DFT results

AuCoSe2 [P63/mmc], on the lattice of AuCoS2 by PBEsol+DMFT => theoretical band gap 0.00 eV
SnSi₅C₆ [P3m1, no. 156] by DFT (PBEsol) (remark: without LO-TO splitting) => highest Γ-point phonon frequency 921 cm⁻¹
ordered InP₀.₅As₀.₂₅Sb₀.₂₅ [P4̄m2, no. 115] by DFT (PBEsol) => arithmetic mean of the Voigt and Reuss shear moduli 25.88 GPa, Hill-averaged Young's modulus 67.34 GPa, single-crystal elastic constant C11 95.49 GPa, single-crystal elastic constant C12 29.60 GPa, single-crystal elastic constant C13 44.47 GPa, single-crystal elastic constant C33 79.42 GPa
Zr3CN2 [Cm] by PET-OMAD-S (machine-learned potential) => formation enthalpy -1.11 eV per atom
FrLuSe₂ [P6₃/mmc, no. 194] by DFT (PBEsol) => theoretical smallest direct gap 1.903 eV
Ba2BO3Cl [P-3m1] by TM => hole effective mass (harmonic mean over directions) 1.654 m0
BaZn₂GeAs [I4mm, no. 107] by SevenNet-0 (machine-learned potential) => atomic volume 23.2 A^3/atom
beta-GaSe [P6₃/mmc, no. 194], uniaxially strained by -1.5% along [11̄00] by r²SCAN+D3(BJ) (remark: without LO-TO splitting) => highest Γ-point phonon frequency 313 cm⁻¹; vs measured: unstrained GaSe (hexagonal layered (beta), P63/mmc): highest zone-centre phonon = 306.4 cm⁻¹ (single crystal, Raman scattering)
In₃BN₂SbP [Cm, no. 8] by hybrid DFT (HSE06) => theoretical band gap 0.00 eV
CsPbTlCl6 [P312], +1% biaxial strain in the (11-20) plane by DFT (PBEsol) => atomic volume 37.3 A^3/atom
Cu3Au-type PtCu₃, +3% axial strain along [110] at fixed cross-section by MEAM (force field) => strain energy Es 7.610 meV per atom, axial stress under uniaxial loading (tensile positive) 6.057 GPa
Sr4HfPbO8 [P2/m], +6.75% shear strain between [001] and [010] by HISS+SOC => theoretical smallest direct gap 4.309 eV, strain energy Es 14.93 meV per atom, tangential stress 4.724 GPa